Simulation summary

- Ti2Co5SiB2 (space group P4/mbm, no. 127): r²SCAN max. atomic moment 0.76 μ_B, saturation magnetization 0.29 T, modulus of the electron spin polarization P(EF) 78 %, E(lowest non-FM order) − E(FM) 10 meV per magnetic atom
- Mn3AuN (manganese gold nitride) (space group Pm-3m, no. 221): r²SCAN (remark: the magnetic order is undecided) max. atomic moment 3.29 μ_B, saturation magnetization 1.97 T, modulus of the electron spin polarization P(EF) 19 %, E(lowest non-FM order) − E(FM) 2 meV per magnetic atom
- intermetallic CaFe6Ga6 (space group Immm, no. 71): r²SCAN (remark: the magnetic order is undecided) max. atomic moment 2.51 μ_B, saturation magnetization 0.00 T, modulus of the electron spin polarization P(EF) 0.00 %, E(lowest non-FM order) − E(FM) 0.0 meV per magnetic atom
- Ca4MnO5 (calcium manganese oxide) (space group I4/m, no. 87): HSE max. atomic moment 4.33 μ_B, saturation magnetization 0.00 T, E(lowest non-FM order) − E(FM) -12 meV per magnetic atom
- NiGe(BO3)2 (space group R-3, no. 148): r2SCAN+U (remark: the magnetic order is undecided) max. atomic moment 1.74 μ_B, saturation magnetization 0.27 T, E(lowest non-FM order) − E(FM) 0.0 meV per magnetic atom
- MnTi2S6 (manganese titanium sulfide) (space group P-3m1, no. 164): HSE (remark: the magnetic order is undecided) max. atomic moment 3.34 μ_B, saturation magnetization 0.00 T
- SrV2O5 (space group Pmmn): r2SCAN+U max. atomic moment 0.71 μ_B, saturation magnetization 0.00 T, E(lowest non-FM order) − E(FM) -16 meV per magnetic atom
- Fe6Al2B (iron aluminum boride) (space group P-62m, no. 189): r²SCAN max. atomic moment 2.62 μ_B, saturation magnetization 1.63 T, modulus of the electron spin polarization P(EF) 67 %, E(lowest non-FM order) − E(FM) 44 meV per magnetic atom
- thiospinel CuTi2S4: r²SCAN max. atomic moment 0.31 μ_B, saturation magnetization 0.07 T, modulus of the electron spin polarization P(EF) 55 %, E(lowest non-FM order) − E(FM) 7 meV per magnetic atom
- intermetallic GdRhZn4 (space group P-6m2, no. 187): r2SCAN+rVV10 max. atomic moment 7.16 μ_B, saturation magnetization 0.91 T, modulus of the electron spin polarization P(EF) 6 %, E(lowest non-FM order) − E(FM) 15 meV per magnetic atom
- AgCu2F6 (silver copper fluoride) (space group C2/m, no. 12): r2SCAN+U max. atomic moment 0.79 μ_B, saturation magnetization 0.00 T, E(lowest non-FM order) − E(FM) -22 meV per magnetic atom
- DyScSb (dysprosium scandium antimonide) (space group P4/nmm, no. 129): r²SCAN (remark: 4f moments left out; the magnetic order is undecided) max. atomic moment 0.29 μ_B, saturation magnetization 0.05 T, modulus of the electron spin polarization P(EF) 24 %, E(lowest non-FM order) − E(FM) 1 meV per magnetic atom
- intermetallic Mg2RuGa3 (space group P63/mmc, no. 194): r²SCAN max. atomic moment 0.29 μ_B, saturation magnetization 0.05 T, modulus of the electron spin polarization P(EF) 0.00 %, E(lowest non-FM order) − E(FM) 4 meV per magnetic atom
- intermetallic ScNi4Cu (space group F-43m, no. 216): r²SCAN (remark: the magnetic order is undecided) max. atomic moment 0.26 μ_B, saturation magnetization 0.14 T, modulus of the electron spin polarization P(EF) 36 %, E(lowest non-FM order) − E(FM) 1 meV per magnetic atom
- L10 FeNi (space group P4/mmm, no. 123): r²SCAN max. atomic moment 2.95 μ_B, saturation magnetization 1.85 T, modulus of the electron spin polarization P(EF) 55 %, E(lowest non-FM order) − E(FM) 137 meV per magnetic atom; vs expt.: Fe0.5Ni0.5 (alloy, Fm-3m): ordered moment = 2.54 μB (single crystal, for Fe, 300 K, disordered, neutron scattering); FeNi (Fm-3m): saturation magnetisation = 1.6 T (300 K, saturation flux density, quasi-static)
- ZrVF6 (zirconium vanadium fluoride) (space group Fm-3m, no. 225): r²SCAN max. atomic moment 2.22 μ_B, saturation magnetization 0.00 T, E(lowest non-FM order) − E(FM) -6 meV per magnetic atom
- YNi4O8 (yttrium nickel oxide) (space group R-3m, no. 166): r²SCAN (remark: the magnetic order is undecided) max. atomic moment 1.69 μ_B, saturation magnetization 0.08 T, modulus of the electron spin polarization P(EF) 100 %, E(lowest non-FM order) − E(FM) -9 meV per magnetic atom
- LiMn3S6 (space group P-3m1): r2SCAN+rVV10 max. atomic moment 3.39 μ_B, saturation magnetization 0.68 T, modulus of the electron spin polarization P(EF) 100 %, E(lowest non-FM order) − E(FM) 12 meV per magnetic atom
- SmCoAsO (space group P4/nmm, no. 129): r²SCAN (remark: 4f moments left out; the magnetic order is undecided) max. atomic moment 0.62 μ_B, saturation magnetization 0.10 T, modulus of the electron spin polarization P(EF) 35 %, E(lowest non-FM order) − E(FM) 0.0 meV per magnetic atom
- MnFe2O4 (space group Imma): r2SCAN+U max. atomic moment 4.09 μ_B, saturation magnetization 0.76 T, E(lowest non-FM order) − E(FM) -282 meV per magnetic atom; vs expt.: MnFe2O4 (spinel, Fd-3m): ordered moment = 4.6 μB (for Mn, 4.2 K, tetrahedral A site, neutron diffraction), saturation magnetisation = 0.5 T (293 K)
- h-YMO (space group P63cm, no. 185): r²SCAN (remark: the magnetic order is undecided) max. atomic moment 3.17 μ_B, saturation magnetization 0.25 T, E(lowest non-FM order) − E(FM) -39 meV per magnetic atom; vs expt.: ordered moment = 3.09 μB (hexagonal ferroelectric, for Mn, 1.5 K, neutron powder diffraction); YMnO3 (hexagonal, P63cm): saturation moment per atom = 0.04 μB (in a saturating field, average per Mn over oxygen-deficient strained film on Al2O3 with coexisting ferromagnetic and antiferromagnetic regions, SQUID magnetometry)
- KFe2S3 (potassium iron sulfide) (space group Cmcm, no. 63): r²SCAN max. atomic moment 3.07 μ_B, saturation magnetization 0.00 T
- LaNiO2(O2) (space group P-1, no. 2): r2SCAN+U max. atomic moment 0.92 μ_B, saturation magnetization 0.00 T, E(lowest non-FM order) − E(FM) -5 meV per magnetic atom
- intermetallic ErFe2Co3 (space group P6/mmm, no. 191): r²SCAN (remark: 4f moments left out) max. atomic moment 2.81 μ_B, saturation magnetization 1.35 T, modulus of the electron spin polarization P(EF) 49 %, E(lowest non-FM order) − E(FM) 139 meV per magnetic atom
- intermetallic TiMnFe4 (space group P-3m1, no. 164): r²SCAN max. atomic moment 3.15 μ_B, saturation magnetization 1.79 T, modulus of the electron spin polarization P(EF) 55 %, E(lowest non-FM order) − E(FM) 97 meV per magnetic atom
- intermetallic FeCo4Ni4 (space group P-3m1, no. 164): r²SCAN max. atomic moment 2.86 μ_B, saturation magnetization 1.55 T, modulus of the electron spin polarization P(EF) 71 %, E(lowest non-FM order) − E(FM) 17 meV per magnetic atom
- Ca5Cu6O12 (calcium copper oxide) (space group P2/c, no. 13): r2SCAN+U max. atomic moment 0.66 μ_B, saturation magnetization 0.00 T, E(lowest non-FM order) − E(FM) -3 meV per magnetic atom
- intermetallic CePdSn (space group Pnma, no. 62): r²SCAN max. atomic moment 0.97 μ_B, saturation magnetization 0.00 T, modulus of the electron spin polarization P(EF) 0.00 %, E(lowest non-FM order) − E(FM) -5 meV per magnetic atom
- CsCl-type ScMg: r²SCAN (remark: the magnetic order is undecided) max. atomic moment 0.19 μ_B, saturation magnetization 0.00 T, modulus of the electron spin polarization P(EF) 0.00 %, E(lowest non-FM order) − E(FM) -1 meV per magnetic atom
- Zr4CoN2 (space group Cmcm): r²SCAN (remark: the magnetic order is undecided) max. atomic moment 0.97 μ_B, saturation magnetization 0.00 T, modulus of the electron spin polarization P(EF) 0.00 %, E(lowest non-FM order) − E(FM) -6 meV per magnetic atom
- intermetallic Lu2Co3Ru (space group P63/mmc, no. 194): r²SCAN max. atomic moment 1.72 μ_B, saturation magnetization 0.56 T, modulus of the electron spin polarization P(EF) 52 %, E(lowest non-FM order) − E(FM) 5 meV per magnetic atom
- Ca6VO8 (calcium vanadium oxide) (space group Fm-3m, no. 225): r²SCAN (remark: the magnetic order is undecided) max. atomic moment 0.79 μ_B, saturation magnetization 0.00 T, E(lowest non-FM order) − E(FM) -1 meV per magnetic atom